Al4PN3 (space group Pm-3m) / HSE06 / theoretical band gap 1.63 eV
Rb2ReBr6 (space group Fm-3m, No. 225) / HSE06 (remark: not the ground state) / theoretical band gap 2.71 eV
SrHOI (space group P63mc, No. 186), (11-20) slab, 8.4 Å thick film / PBEsol / theoretical band gap 3.78 eV
CaAuBiSe3 (space group P21/m), (010) surface, 4.0 Å film / r2SCAN / theoretical band gap 1.46 eV
Cs2PdH4 (space group P42/mnm) / DD-PBE0 / theoretical band gap 5.62 eV
Sc6Zn4CdSi (space group Cmmm, No. 65) / r2SCAN / theoretical band gap 0.00 eV
V3Rh2 (space group I4/mmm, No. 139), (101) slab, 8.6 Å thick film / HSE06 / theoretical band gap 0.00 eV
MgHfCuZn (space group F-43m), (110) surface, 4.5 Å film / HSE06 / theoretical band gap 0.00 eV
LaYCu2Si2, thin (11-20)-oriented layer, approximately 8 Å thick, indexed in the unit cell of the ordered structure / HSE06 / theoretical band gap 0.00 eV
WPd2Ag (space group P4/mmm, No. 123), (110) slab, 3.9 Å thick film / HSE12s / theoretical band gap 0.00 eV
δ′-niobium(III) nitride / PBEsol / theoretical band gap 0.00 eV; vs experimental value: NbN (Fm-3m): band gap 0 eV (a metal, no gap)
CaRhCoP2 (space group I-4m2, No. 119), (100) slab, 3.9 Å thick film / r2SCAN / theoretical band gap 0.00 eV
TaTi5In2 (space group I4/mmm, No. 139) / HISS / theoretical band gap 0.00 eV
Y2Pt3PdCd2 (space group Cm, No. 8) / HSE06 / theoretical band gap 0.00 eV
Au3Ag3Al2 (space group P-62m), (10-10) surface, 12.5 Å film / HSE06 / theoretical band gap 0.00 eV
PdCuZnAl (space group P4mm, No. 99) / HISS / theoretical band gap 0.00 eV